{"compound": "Br5ClPb2Sr", "space_group": "Cm", "system": "keeping the CaPb2Br5Cl lattice", "method": "DD-r²SCANH", "theoretical smallest direct gap [eV]": 5.312}
{"compound": "Br2Cl4Cs2Se", "space_group": "I4/mmm", "system": "+1.5% (001) biaxial strain", "method": "HSE06", "theoretical smallest direct gap [eV]": 3.203}
{"compound": "BeCu2SiS4", "space_group": "I-42m", "system": "+1% biaxial strain in the (100) plane", "method": "HSE03", "theoretical smallest direct gap [eV]": 2.589}
{"compound": "Bi4SSeTe4", "space_group": "P2/m", "method": "HISS", "theoretical smallest direct gap [eV]": 0.887}
{"compound": "AgInTe2", "space_group": "I-42d", "system": "biaxially strained by -2.4% in the (100) plane, cell otherwise fixed", "method": "M11", "theoretical smallest direct gap [eV]": 5.157, "measured": "unstrained AgInTe2 (I-42d): smallest direct gap 1.12 eV (300 K, absorption)"}
{"compound": "Si", "space_group": "P2_1/m", "system": "under 8 GPa pressure", "method": "r²SCAN0", "theoretical smallest direct gap [eV]": 1.504, "measured": "Si (phase not stated) at ambient pressure: smallest direct gap 3.4 eV (4.2 K, at the Γ point)"}
{"compound": "Al2S4Te", "space_group": "C2/m", "system": "keeping the Ga2TeS4 lattice", "method": "RS-DDH+SOC", "theoretical smallest direct gap [eV]": 2.912}
{"compound": "Ag2TeI4", "space_group": "I4/m", "system": "+1.6% biaxial strain in the (100) plane", "method": "HSE06", "theoretical smallest direct gap [eV]": 2.478, "E(ε) − E(0) [meV/atom]": 1.134, "average in-plane stress (tensile positive) [GPa]": 0.270}
{"compound": "AlGaIn2Se4", "space_group": "I-42m", "system": "keeping the In2AlGaTe4 lattice", "method": "evGW0@r²SCAN", "theoretical smallest direct gap [eV]": 1.161}
{"compound": "AlSe3Y", "space_group": "R3m", "system": "keeping the BiAlSe3 lattice", "method": "HSE06+D3", "theoretical smallest direct gap [eV]": 2.821}
{"compound": "F6InNaTi", "space_group": "P312", "method": "QSGW", "theoretical smallest direct gap [eV]": 6.929}
{"compound": "CsRbSn2O3", "space_group": "R-3m", "system": "at 3 GPa", "method": "GW (G₀W₀@HSE06)", "theoretical smallest direct gap [eV]": 2.063}
{"compound": "PbCd3TeSSe2", "space_group": "Cm", "method": "HSEsol", "theoretical smallest direct gap [eV]": 2.266}
{"compound": "ScInN2", "space_group": "Pmmn", "method": "PBEsol", "theoretical smallest direct gap [eV]": 1.910}
{"compound": "BrMgPSe2", "space_group": "C2/m", "method": "HSE06", "theoretical smallest direct gap [eV]": 1.386}
{"compound": "CuAuCdSnTe4", "space_group": "I-4", "method": "HSE06", "theoretical smallest direct gap [eV]": 0.349, "directional harmonic mean hole mass ⟨1/mh*⟩⁻¹ [m₀]": 0.094}
{"compound": "Rh2O3(II)-type In2O3", "method": "r²SCAN+D3(BJ)-ATM", "theoretical smallest direct gap [eV]": 1.621, "measured": "In2O3 (cubic, Ia-3): band gap 2.8 eV"}
{"compound": "CaHMgP", "space_group": "R-3m", "system": "+2% (11-20) biaxial strain", "method": "HSE03", "theoretical smallest direct gap [eV]": 2.830, "E(ε) − E(0) [meV/atom]": 4.753, "average in-plane stress (tensile positive) [GPa]": 1.983}
{"compound": "NaO2Sb", "space_group": "C2/c", "method": "HSE06", "theoretical smallest direct gap [eV]": 2.332}
{"compound": "Ba2O5W", "space_group": "Pnma", "system": "+3% strain along [001], no Poisson relaxation", "method": "DSH", "theoretical smallest direct gap [eV]": 5.554, "measured": "unstrained Ba2O5W (Pnma): band gap 3.9 eV (powder, UV-vis diffuse reflectance)"}
{"compound": "cubic double perovskite NbO6Pb2Sc", "method": "PBEsol", "theoretical smallest direct gap [eV]": 2.519, "measured": "NbO6Pb2Sc (alloy, Pm-3m): band gap 3.2 eV (optical absorption edge)"}
{"compound": "Cs2H4Sr", "space_group": "I4/mmm", "system": "keeping the Cs2CaH4 lattice", "method": "r2SCAN", "theoretical smallest direct gap [eV]": 3.181}
{"compound": "delafossite AgGaO2", "space_group": "R-3m", "system": "+1.5% uniaxial deformation along [1-100]", "method": "BLYP", "theoretical smallest direct gap [eV]": 1.950, "measured": "unstrained AgGaO2 (β, cristobalite structure, Pna21): band gap 2.18 eV"}
{"compound": "Rb2AuF", "space_group": "R-3m", "method": "r2SCAN", "theoretical smallest direct gap [eV]": 2.916}